Calculated properties

When FeInGaAlO6 (space group P3m1) is calculated with r2SCAN+U, the magnetic moment per atom is 0.00 μ_B/atom.
We ran r²SCAN on FeGa2Sn (space group P-42_1m, tetragonal) (remark: the magnetic order is undecided) and found that its magnetic moment per atom is 0.29 μ_B/atom.
We ran r²SCAN on AlNbTi4 (space group P3m1, trigonal) and found that its magnetic moment per atom is 0.00 μ_B/atom.
When CuHf2Ir (space group Fm-3m, cubic) is calculated with r²SCAN, the magnetic moment per atom is 0.00 μ_B/atom.
We ran r2SCAN+rVV10 on In2SiTe5 (space group Imm2) and found that its magnetic moment per atom is 0.00 μ_B/atom.
When FeMgNiSe4Sn (space group Pmma, orthorhombic) is calculated with r2SCAN+rVV10, the magnetic moment per atom is 0.00 μ_B/atom.
We ran r²SCAN on ISbSr2 (space group R-3m, rhombohedral) and found that its magnetic moment per atom is 0.00 μ_B/atom.
When BeN4P2 (space group I-4, tetragonal) is calculated with r²SCAN, the magnetic moment per atom is 0.00 μ_B/atom.
When GaPdS3 (space group Pnma, orthorhombic) is calculated with r2SCAN+rVV10, the magnetic moment per atom is 0.00 μ_B/atom.
We ran GGA-PBEsol on CoGa2LiNi4 (space group R-3m, rhombohedral) (remark: the magnetic order is undecided) and found that its magnetic moment per atom is 0.00 μ_B/atom.
As measured, Ni0.5Pt0.5 (alloy, Fm-3m) has a saturation moment per atom of 0.22 μB (average moment per atom). When NiPt (space group R-3m, rhombohedral) is calculated with r²SCAN (remark: the magnetic order is undecided), the magnetic moment per atom is 0.56 μ_B/atom.
When N4NaTaW (space group P4/nmm, tetragonal) is calculated with r²SCAN, the magnetic moment per atom is 0.00 μ_B/atom.
When NO5P (space group I-4, tetragonal) is calculated with r2SCAN+rVV10, the magnetic moment per atom is 0.00 μ_B/atom.
We ran r²SCAN on O10P4 (space group R3, rhombohedral) and found that its magnetic moment per atom is 0.00 μ_B/atom.
When N4WZr2 (space group P6_3/m, hexagonal) is calculated with r²SCAN, the magnetic moment per atom is 0.00 μ_B/atom.
When GeTe4Tm2 (space group P2/c, monoclinic) is calculated with r2SCAN+rVV10 (remark: 4f moments left out), the magnetic moment per atom is 0.00 μ_B/atom.